DFT results

| formula | symmetry | system | theory | remark | result | lab value |
|---|---|---|---|---|---|---|
| ordered Cd$_{0.5}$Zn$_{0.5}$S$_{0.25}$Te$_{0.75}$ | Pmm2 | - | DFT (PBEsol) | - | transverse speed of sound in a polycrystal 1.836 km/s; elastic Debye temperature 200.8 K | - |
| CuSn$_3$O$_4$ | Pmm2 | - | DFT (LDA) | - | volume 16.4 Å³ per atom | - |
| Al$_4$PN$_2$Sb | P-4m2 | - | DFT (r2SCAN) | - | volume 16.1 Å³ per atom | - |
| PtCl2Br2 | P2/m | - | rVV10 | - | volume 24.7 Å³ per atom | - |
| K$_2$RbYI$_6$ | R3 | - | DFT (PBEsol) | - | formation energy -1.63 eV per atom | - |
| ordered Cs$_{1.5}$Rb$_{0.5}$AuP | Pm | - | r2SCAN+SOC | - | theoretical band gap 0.88 eV | - |
| ordered Mg$_{0.25}$Zn$_{0.75}$Te | P-43m | - | DFT (r2SCAN) | - | volume 29.9 Å³ per atom | - |
| GaB$_3$Sb$_2$As$_2$ | Cm | -1% uniaxial strain parallel to [010] | DFT (PBEsol) | - | energy relative to the unstrained cell 0.978 meV/atom; uniaxial stress, positive in tension -1.669 GPa | - |
| ordered In$_{0.6}$Ga$_{0.2}$Al$_{0.2}$As | Cm | - | AM05 | - | volume 26.0 Å³ per atom | - |
| YMo$_2$B$_6$ | P6/mmm | - | PBEsol+DMFT | - | largest lasting moment of a d shell in the paramagnet 0.240 μB; largest instantaneous moment of a d shell 1.764 μB; mass enhancement of the quasiparticles 1.182 | - |
| Sc$_3$RuLi$_2$ | P4/mmm | - | DFT (PBEsol) | doubtful | net magnetic moment 0.02 μB per atom | - |
| ordered Sr$_{0.5}$Ca$_{0.5}$C$_2$N$_2$S$_2$ | C2 | - | hybrid DFT (HSE06) | - | volume 18.8 Å³ per atom | - |
| Hf2TiS2Se4 | P3m1 | -1.5% biaxial strain in the (0001) plane | r2SCAN+D3(BJ) | - | lattice constant a 3.591 Å; lattice constant c 18.25 Å; density 6.394 g/cm³; mean distance to the nearest neighbour 2.575 Å; shortest distance from S to its first shell of neighbours 2.532 Å; longest distance from S to its first shell of neighbours 2.532 Å | - |
| CoNi$_2$Cd$_3$ | P4/mmm | lattice parameters set to CoNi$_2$Ga$_3$ values | DFT (r2SCAN) | - | density of states within about 0.2 eV of the Fermi level 0.516 states/eV per atom | - |
| CaZn2Al2 | I4/mmm | - | r2SCAN+rVV10 | - | density of states within about 0.2 eV of the Fermi level 0.329 states/eV per atom | - |
| ordered LaAl$_{0.5}$Ga$_{0.5}$O$_3$ | R-3 | - | DFT (r2SCAN) | - | mean electronic relative permittivity 4.483; long-wavelength refractive index (mean over directions) 2.117; birefringence (extraordinary less ordinary index) -0.032 | - |
| CoPdPt$_2$Ni$_4$Ge$_2$Si$_2$ | I4mm | - | DFT (PBEsol) | - | formation energy -0.52 eV per atom | - |
| CaMgBiCl | R-3m | - | r2SCAN+D3(BJ) | - | lowest optical phonon at the zone centre (negative if imaginary) 50.99 cm⁻¹ | - |
| BeCd$_4$S$_5$ | I-4 | P = 0.5 GPa | DFT (r2SCAN) | - | lattice constant a 8.899 Å; lattice constant c 5.678 Å; density 4.572 g/cm³; mean distance to the nearest neighbour 2.327 Å; shortest distance from Be to its first shell of neighbours 2.131 Å; longest distance from Be to its first shell of neighbours 2.131 Å | - |
| MgTaN$_2$ | I4$_1$/amd | - | PET-MAD-S 1.6 (machine-learned potential) | - | volume 10.2 Å³ per atom | - |
| V$_2$Pd$_2$C | R-3m | - | PET-OMat-S (machine-learned potential) | - | bulk modulus 175 GPa | - |
| Ta2ZnAl | I4/mmm | - | DFT (r2SCAN) | - | formation energy -0.14 eV per atom | - |
| indium monosulfide | Fmm2 | - | vdW-DF3-opt2 | - | lowest optical phonon at the zone centre (negative if imaginary) 39.17 cm⁻¹ | - |
| ordered Na$_{0.25}$K$_{0.75}$Br | Cmmm | - | DFT (LDA) | - | formation energy -2.02 eV per atom | - |
| Mo$_3$AlCN | P-3m1 | - | DFT (PBEsol) | - | formation energy -0.16 eV per atom | - |
| tetragonal scheelite BVO | - | ε$_{biax}$ = +1% in the (001) plane | DFT (r2SCAN) | without LO-TO splitting | highest zone-center phonon frequency 818 cm⁻¹ | unstrained BiVO4 (monoclinic scheelite (clinobisvanite), C2/c): highest zone-centre phonon = 826 cm⁻¹ (powder, Raman spectroscopy) |
| ordered Hf$_{0.5}$Ti$_{1.5}$Zn | P-3m1 | lattice parameters set to HfTi$_3$Al$_2$ values | PBEsol+SOC | - | net magnetic moment 0.17 μB per atom | - |
| Ti$_3$Pt$_2$PdIn$_2$Al | Amm2 | - | DFT (PBEsol) | doubtful: the average over energy may be far from the value at the Fermi level itself, and can even change the other way | density of states within about 0.2 eV of the Fermi level 0.713 states/eV per atom | - |
| strontium disulfide | Immm | - | DFT (r2SCAN) | - | lowest optical phonon at the zone centre (negative if imaginary) 116.7 cm⁻¹ | - |
| Na3EuBi2S6 | C2/m | - | PET-OMat-S (machine-learned potential) | - | formation energy -1.03 eV per atom | - |
| ordered RhNiAs$_{0.5}$P$_{0.5}$ | P4mm | - | AM05 | doubtful: it includes the strain energy of another functional's geometry | formation energy -0.60 eV per atom | - |
| Hg$_3$SeTe$_2$ | I-4m2 | -0.75% uniaxial strain parallel to [100] | TPSS | - | theoretical band gap 0.00 eV | - |